r2SCAN run on hexagonal PbPtTh (No. 189) finished: DOS within ~0.2 eV of EF = 0.542 states/eV per atom
PBE run on half-Heusler FeSbTa (No. 216) finished: lowest optical-branch frequency at the BZ center (negative for an imaginary mode) = 175.9 cm-1, average high-frequency dielectric constant = 21.43, static refractive index n(0) averaged over directions = 4.629, optical anisotropy Δn (ne − no) = 0.000
SevenNet-0 (machine-learned potential) run on tetragonal HfSe8TiZr2 (No. 115) finished: heat of formation = -1.10 eV/atom
HSE06@PBE run on PbSb2O6-type SrSb2O6 (P-31m), -3% uniaxial strain along [0001], other dimensions held finished: computed band-gap energy = 4.73 eV; vs measured: unstrained SrSb2O6 (P-31m): band gap 5.0 eV (powder, optical)
LDA run on cubic Ni (No. 229) finished: cell volume per atom = 10.1 Å³/atom; vs measured: Ni (Fm-3m): volume 10.94 Å³/atom (diffraction)
PBEsol run on Ca6ZrO8 (Fm-3m) finished: density ρ = 3.559 g/cm^3, average nearest-neighbor distance ⟨dNN⟩ = 2.251 Å, unit-cell edge length a = 9.502 Å, average of the 6 shortest interatomic distances from the Zr site = 2.108 Å
PBEsol run on hexagonal N4Nb3V (No. 187) finished: DOS within ~0.2 eV of EF = 0.152 states/eV per atom
LDA run on 2H-AgAlO2 finished: computed band-gap energy = 1.57 eV; vs measured: AgAlO2 (β, cristobalite type): band gap 2.83 eV
rev-vdW-DF2 run on MnPS3 (C2/m), -1.6% biaxial strain in the (001) plane finished: unit-cell edge length a = 5.898 Å, lattice parameter b = 10.23 Å, lattice parameter c = 6.728 Å, density ρ = 3.114 g/cm^3, average nearest-neighbor distance ⟨dNN⟩ = 2.139 Å, minimum first-shell distance around P = 2.036 Å; vs measured: MnPS3 (monoclinic layered, C2/m): a = 6.077, b = 10.55, c = 6.805 Å (powder XRD, on the paper's own axes)
revPBE run on trigonal GeSi2 (No. 156) finished: computed minimum direct energy gap = 1.242 eV
SevenNet-l3i5 (machine-learned potential) run on tetragonal F2HfMoN2 (No. 115) finished: lowest optical-branch frequency at the BZ center (negative for an imaginary mode) = -148.6 cm-1
PBE run on orthorhombic Al4NP3 (No. 38) (remark: without LO-TO splitting) finished: maximum zone-center phonon frequency (no LO-TO splitting) = 540 cm-1
GLLB-SC run on trigonal O2Ti (No. 154), +0.8% uniaxial strain along [1-100] (remark: doubtful) finished: directional harmonic mean hole mass ⟨1/mh*⟩⁻¹ = 2.453 m0; vs measured: unstrained O2Ti (anatase, I41/amd): hole mass 0.8 m_e
PBE run on wolframite-type O4ScTa finished: cell volume per atom = 11.9 Å³/atom
PBEsol run on Fe2Ni (Fd-3m) finished: total magnetic moment per atom = 1.56 μB/atom
PBE run on monoclinic Cd2MnS4Zn (No. 8) finished: electron effective mass m* = 0.12 m0
MACE-MPA-0 (machine-learned potential) run on cubic Na2O (No. 224) finished: cell volume per atom = 21.1 Å³/atom; vs measured: Na2O (Fm-3m): volume 14.25 Å³/atom (diffraction)
LDA run on monoclinic S2Se2SnZr (No. 6) (remark: without LO-TO splitting) finished: maximum zone-center phonon frequency (no LO-TO splitting) = 330 cm-1
r2SCAN+D3(BJ) run on orthorhombic ReS8Sn2Ta (No. 25) finished: heat of formation = -0.49 eV/atom
CHGNet 0.3.0 (machine-learned potential) run on maricite-type MnNaO4P, -1.5% biaxial strain in the (100) plane (remark: not the ground state) finished: cell volume per atom = 12.2 Å³/atom; vs measured: unstrained MnNaO4P (Pnma): volume 11.46 Å³/atom (diffraction)
PBE run on trigonal LuO3Y (No. 156), -2% biaxial strain in the (11-20) plane finished: strain energy Es = 6.909 meV atom⁻¹, mean in-plane stress (negative in compression) = -4.071 GPa
LDA run on rhombohedral BiNaS2 (No. 166) finished: electron effective mass m* = 0.22 m0
PET-OMat-S (machine-learned potential) run on trigonal CCr2Mo2N3 (No. 156) finished: bulk modulus = 313 GPa
PBE0@PBE run on monoclinic B4N3P (No. 8), +3.6% shear strain between [010] and [100] finished: computed minimum direct energy gap = 3.710 eV